Ti₂Ta (space group Fd3̄m, No. 227) / r²SCAN / net magnetic moment 0.7 μB/atom
CrCsTeO₆ (space group P312, No. 149), at 5 GPa / HSE / net magnetic moment 0.1 μB/atom
double perovskite WMnCa₂O₆ / GGA-PBEsol / net magnetic moment 0.5 μB/atom
Cu₂Co (space group P3̄m1, No. 164) / PBEsol+SOC / net magnetic moment 0.5 μB/atom
UAsS (space group I4/mmm) / PBEsol+SOC (remark: doubtful) / net magnetic moment 0.5 μB/atom; vs observed: UAsS (P4/nmm): saturation moment per atom 0.39 μB (4.2 K, spontaneous moment from easy-axis magnetisation)
C₁₀H₈Br₂F₂Sb₂Ni (space group P1̄, No. 2) / BEEF-vdW / net magnetic moment 0.0 μB/atom
Ba₃Fe₃Si₂TaO₁₄ (space group P321, No. 150), 120° spin configuration / HSE / net magnetic moment 0.0 μB/atom
Mn₅SeTe₄ (space group I4̄m2, No. 119), ferromagnetic (100) planes stacked antiferromagnetically / r²SCAN / net magnetic moment 0.0 μB/atom
Co₂CaAs₂ (space group I4/mmm, No. 139) / r2SCAN+rVV10 / net magnetic moment 0.3 μB/atom
PtCr (space group Pmma, No. 51), -3% equibiaxial strain in (001) / PBEsol+SOC / net magnetic moment 0.0 μB/atom
PtCo4Ni3 (space group Pmm2), +2% biaxial strain in the (010) plane, other dimensions held / HSE (remark: doubtful: the cells may be in different spin or electronic states, so their differences needn't come from the stated change) / net magnetic moment 1.3 μB/atom
MnTe₅F (space group P1̄, No. 2) / SCAN+rVV10 / net magnetic moment 0.6 μB/atom
high-temperature tetragonal NiLa₂O₄, applied [100]–[001] shear of +5.4% / HSE (remark: not the ground state) / net magnetic moment 0.3 μB/atom
Fe3CoPt2 (space group P2/m), -1.2% biaxial strain in the (010) plane / TM / net magnetic moment 1.8 μB/atom
Fe₂Y₄Cd₃ (space group P2/m, No. 10), cell parameters taken from Mg₃Y₄Fe₂ / GGA-PBEsol / net magnetic moment 0.3 μB/atom
CuCrBa₄F₁₂ (space group C2/m, No. 12) / HSE12s / net magnetic moment 0.2 μB/atom